Simulation summary

| Formula | Symmetry | System | experiment | Functional | Remark | Result |
|---|---|---|---|---|---|---|
| In2GaP2As | Imm2 | - | - | HSE06@PBE | - | calculated band gap 0.8 eV |
| Mg3ZnO4 | Pm-3m | - | - | PBEsol | - | shear modulus (Hill average) 111.4 GPa; Young's modulus (Hill average) 273.8 GPa; elastic constant C11 288.6 GPa; elastic constant C12 107.9 GPa; elastic constant C44 128.2 GPa |
| SrHg | Pm-3m | - | volume 30.16 Å³/atom (diffraction) | PBE | - | volume 32 Å³ per atom |
| W2SeTe3 | - | 2D slab, uniaxial ΔL/L0 = +3% along the in-plane direction orthogonal to a shortest lattice vector | - | Stillinger-Weber (force field) | - | energy relative to the unstrained cell 8.893 meV/atom; uniaxial stress, positive in tension 2.663 N/m |
| h-BN | P63/mmc | -3% uniaxial strain along [1-100], other dimensions held | - | rev-vdW-DF2 | - | energy relative to the unstrained cell 23.43 meV/atom; uniaxial stress, positive in tension -28.34 GPa |
| NaCl-type scandium monoselenide | - | - | - | WC | - | density of states within about 0.2 eV of the Fermi level 0.639 states/eV per atom; mean Fermi velocity 6.282 10⁵ m/s; Drude plasma energy (mean over directions) 5.854 eV; resistivity times mean free path, ρλ (mean over directions) 9.599 10⁻¹⁶ Ω m² |
| V6AlSb | Pm-3 | +3% biaxial strain in the (111) plane | - | PET-OMat-S (machine-learned potential) | - | volume 15 Å³ per atom |
| rock-salt chromium nitride | Fm-3m | - | volume 8.92 Å³/atom (diffraction) | PBE | not the ground state | volume 9 Å³ per atom |
| rutile tin dioxide | - | - | bulk modulus 212.31 GPa (rutile, 298 K, adiabatic, Hill average from single-crystal constants, ultrasonic pulse) | PET-MAD-S 1.6 (machine-learned potential) | - | bulk modulus 201 GPa |
| Ga4Se3S | - | 2D slab, biaxial in-plane strain ε = -1% | - | SCAN | - | electron affinity 3.5 eV |
| BST50 | Cm | uniaxial [010] strain of -0.5% | - | PBEsol | - | lattice constant a 7.967 Å; lattice constant b 7.815 Å; lattice constant c 3.940 Å; density 5.641 g/cm³; mean distance to the nearest neighbour 2.060 Å; shortest distance from Ti to its first shell of neighbours 1.864 Å |
| LaTaSe4 | Cmc21 | at a pressure of 1 GPa | - | r2SCAN | - | longest distance from Ta to its first shell of neighbours 2.784 Å; change in volume -2.229 % |
| tungsten digermanide | I4/mmm | uniaxial [001] strain of -1.5% | - | PW91 | - | density of states within about 0.2 eV of the Fermi level 0.246 states/eV per atom; mean Fermi velocity 4.483 10⁵ m/s |
| GeBi2Se4 | R-3m | - | - | LDA | - | energy of formation -0.1 eV per atom |
| Cd7Pb | P4/mmm | - | - | PET-OMat-S (machine-learned potential) | without LO-TO splitting | top optical phonon 101 cm⁻¹ |
| Bi2InGaO6 | P-6m2 | - | - | r2SCAN | - | mean electron mass 0.40 electron masses |
| 15R-SiC | R3m | +1% biaxial strain in the (0001) plane | unstrained SiC (15R, R3m): electron mass 1 m_e | r2SCAN | - | mean electron mass 0.35 electron masses |
| cadmium oxide | P4/nmm | in the SnO lattice | CdO (Fm-3m): optical gap 2.3 eV (undoped) | rev-vdW-DF2 | - | calculated band gap 0.0 eV |
| Pb2BiNbO6 | Pmm2 | - | - | mBJ | - | calculated smallest direct gap 2.469 eV |
| face-centered cubic platinum | - | - | shear modulus 61 GPa (polycrystal, 291 K, pure, cast), Young's modulus 173 GPa (fcc, 293 K), C11 346.7 GPa (fcc, 298 K), C12 250.7 GPa (cubic, single crystal) | PBEsol | - | density of states within about 0.2 eV of the Fermi level 1.787 states/eV per atom; mean Fermi velocity 4.305 10⁵ m/s; shear modulus (Hill average) 67.88 GPa; Young's modulus (Hill average) 188.9 GPa; elastic constant C11 360.0 GPa; elastic constant C12 254.8 GPa |
| Cs2V2OF10 | P2/c | - | - | PBE+U | - | net moment 0.0 μB per atom |
| Ti3C2F | P-4m2 | - | - | r2SCAN | - | volume 12 Å³ per atom |
| Sn2GeSi | P3m1 | - | - | PBE | - | energy of formation 0.1 eV per atom |
| Cu2GaAlO4 | P-3m1 | - | - | r2SCAN+D4 | - | mean electron mass 0.56 electron masses |